With GGA-PBE, we obtain for a 2D form of Bi3Sb3Se2STe6 (uniaxial ΔL/L0 = +4.5% along the in-plane direction orthogonal to a shortest lattice vector) an energy difference ΔE with respect to the unstrained lattice of 8.662 meV/atom, an in-plane uniaxial stress (+ tensile, − compressive) of 1.922 N/m and a hole conductivity effective mass (directional harmonic mean) of 0.453 m0.
With TPSS, we obtain for a sheet of SnS2 (+1% biaxial strain in its plane) a VBM depth below vacuum of 6.9 eV.
Calculations on anti-CdI2-type Ta2C (+2.4% isotropic strain within the (0001) plane) with GGA-PBEsol yield a lowest zone-center optical phonon frequency (negative if imaginary) of 122.0 cm-1.
Calculations on Ca2N (space group R-3m) with GGA-PBE yield a lattice constant a of 3.609 Å, a c-axis lattice parameter of 19.26 Å, a crystallographic density Dx of 2.159 g/cm3, an average nearest-neighbor distance ⟨dNN⟩ of 2.432 Å, a shortest Ca–neighbor distance in the first coordination shell of 2.432 Å and a maximum distance from Ca to its first-shell neighbors of 2.432 Å. When it is measured, a = 3.62 Å.
With GGA-PBEsol, we obtain for GaN a volume of 11 Å3/atom. Experiment gives GaN (P63mc) a volume of 11.52 Å³/atom (diffraction).
With GGA-PBEsol, we obtain for a 2D form of BiNbS2Se2 an E_vac − E_CBM of 5.3 eV.
With GGA-PBEsol, we obtain for Ge2BiSb3Se8 (space group C222) a volume of 26 Å3/atom.
Calculations on B4 MgO (+1.5% isotropic strain within the (0001) plane) with GGA-PBE yield an energy difference ΔE with respect to the unstrained lattice of 2.439 meV/atom and an avg. in-plane stress (+ = tension) of 1.871 GPa.
With PBE+D3(BJ), we obtain for SrZrC2I2 (space group Cm) (+1.6% isotropic strain within the (001) plane) a volume of 25 Å3/atom.
Calculations on ordered GeSe0.5Te0.5 (space group R-3m) (P = 1 GPa) with PET-OMAD-S (machine-learned potential) yield a volume of 23 Å3/atom.
With MACE-MPA-0 (machine-learned potential), we obtain for CuScO2 (space group P4/mmm) a volume of 11 Å3/atom. Experiment gives CuScO2 (P63/mmc) a volume of 12.78 Å³/atom (200 K, diffraction).
Calculations on Sc2AlN3 (space group C2/m) with r2SCAN0 yield a calculated VBM–CBM gap of 2.5 eV.
With LDA, we obtain for MgSnZn2O4 (space group P3m1) (remark: doubtful: the gap is so narrow that the bands may be crossed or inverted) a calculated minimum direct band gap of 0.548 eV.
Calculations on MoNbTe4 (space group P-6m2) with rVV10 yield a crystallographic density Dx of 7.064 g/cm3, an average nearest-neighbor distance ⟨dNN⟩ of 2.807 Å, a lattice constant a of 3.674 Å, a c-axis lattice parameter of 14.06 Å and a ⟨dNN⟩ (Nb site, 6-fold coordination) of 2.831 Å.
Calculations on RuFe (space group Cmmm) with vdW-DF2 yield a D(E) averaged from about 0.2 eV below to about 0.2 eV above EF of 1.267 states/eV per atom, an average Fermi velocity of 3.743 10⁵ m/s, a spin polarization ratio near the Fermi energy of 7.10 % and a max. atomic spin moment ms of 2.699 μB.
Calculations on PbGeSi2O8 (space group C2) with GGA-PBEsol yield a formation energy per atom of -2.0 eV/atom.
Calculations on cubic SnO2 (space group Pa-3) (-1% isotropic strain within the (111) plane) with PBE0@PBE yield a calculated VBM–CBM gap of 2.8 eV. Experimentally, unstrained SnO2 (rutile, P42/mnm) has a band gap of 3.8 eV (powder, UV-vis-NIR diffuse reflectance).
With r²SCAN, we obtain for GeCSi6 (space group Cm) (-2.4% isotropic strain within the (100) plane) a calculated VBM–CBM gap of 0.0 eV.
Calculations on a sheet of BaIn2Te4 (on the lattice of BaBi2Te4) with PBE0@PBE yield a VBM depth below vacuum of 6.5 eV.
Calculations on Cd2NF (space group R-3m) (uniaxial strain ε = +0.5% along [0001]) with WC yield a volume of 14 Å3/atom.
Calculations on wolframite-type ScTaO4 (space group P2/c) with GGA-PBE yield a calculated minimum direct band gap of 4.131 eV.
Calculations on Hf2ZrC2N (space group P-3m1) with MACE-MPA-0 (machine-learned potential) yield a formation energy per atom of -1.3 eV/atom.
Calculations on rock-salt LaS (space group Fm-3m) with PET-OMAD-S (machine-learned potential) yield a volume of 25 Å3/atom. In the lab, it shows a volume of 25.08 Å³/atom (diffraction).
With LDA, we obtain for MgCd2PbO4 (space group Amm2) an electron effective mass of 0.71 m0.
Calculations on AgAuCl2 (space group R-3m) with GGA-PBEsol yield a lowest zone-center optical phonon frequency (negative if imaginary) of -110.7 cm-1.
With GGA-PBE, we obtain for In3GaAs4 (space group Amm2) (at 6 GPa) a maximum distance from In to its first-shell neighbors of 2.611 Å and a volumetric strain of -9.049 %.
With GGA-PBEsol, we obtain for ordered LiCuSe0.5Te0.5 (space group P4mm) a lowest zone-center optical phonon frequency (negative if imaginary) of 50.16 cm-1.
With PBE+D3(BJ), we obtain for SiO2 (space group P6222) (remark: doubtful) a hole conductivity effective mass (directional harmonic mean) of 2.616 m0.
With GGA-PBE, we obtain for ordered SrZr0.5Hf0.5O3 (space group Amm2) a volume of 14 Å3/atom.
With optB88-vdW, we obtain for Te3MoO12 (space group R-3) (+0.5% isotropic strain within the (0001) plane) a volume of 13 Å3/atom.
Calculations on Ce3HfO8 (space group P4/mmm) with SevenNet-l3i5 (machine-learned potential) yield a volume of 13 Å3/atom.
With GGA-PBEsol, we obtain for AlB2-type TiB2 (remark: without LO-TO splitting) a highest optical phonon frequency at Γ of 901 cm-1.